Calculated properties

Q: What does DFT-r2SCAN give for Co<sub>2</sub>RhNi<sub>3</sub>Zn<sub>6</sub> (Immm)?
A: The D(E) averaged from about 0.4 eV below to about 0.4 eV above E<sub>F</sub> is 0.583 states/eV per atom, the highest Γ-point phonon frequency of the simulation cell is 281.5 cm⁻¹ and the ΔH<sub>mix</sub> relative to RhNiZn<sub>2</sub> (Fm-3m) and CoNiZn<sub>2</sub> (Fm-3m) is 5.285 meV/atom.

Task: estimate the DFT-r2SCAN result for Al<sub>7</sub>N<sub>2</sub>P<sub>5</sub> (R3m).
Answer: average volume per atom 17 Å³/atom

Task: estimate the rVV10 result for PtN<sub>2</sub>O<sub>2</sub> (R-3m) (pressurized to 1 GPa) (remark: doubtful: it relaxed to a cell whose proportions differ from the given one's by over 8%).
Answer: calculated E<sub>gap</sub> 1.5 eV

Q: What does DFT-PBEsol give for monoclinic Ga<sub>2</sub>S<sub>3</sub> (+2.4% (001) biaxial strain)?
A: The average volume per atom is 22 Å³/atom.
Measurements on unstrained Ga2S3 (Cc) find a volume of 21.34 Å³/atom (294 K, diffraction).

Q: What does SevenNet-l3i5 (machine-learned potential) give for ordered SrTe<sub>0.25</sub>Se<sub>0.75</sub> (R-3m)?
A: The average volume per atom is 33 Å³/atom.

Task: estimate the DFT-HSE06 result for MgTlAsCl<sub>6</sub> (P312).
Answer: average volume per atom 30 Å³/atom

Q: What does DFT-HSE06 give for CaLaPtCu (P3m1)?
A: The formation energy per atom is -0.6 eV per atom.

Q: What does DFT-PBEsol give for BaAgSi<sub>6</sub> (P4/mmm) (with the lattice vectors of BaAgGa<sub>6</sub>) (remark: doubtful)?
A: The D(E) averaged from about 0.2 eV below to about 0.2 eV above E<sub>F</sub> is 0.447 states/eV per atom.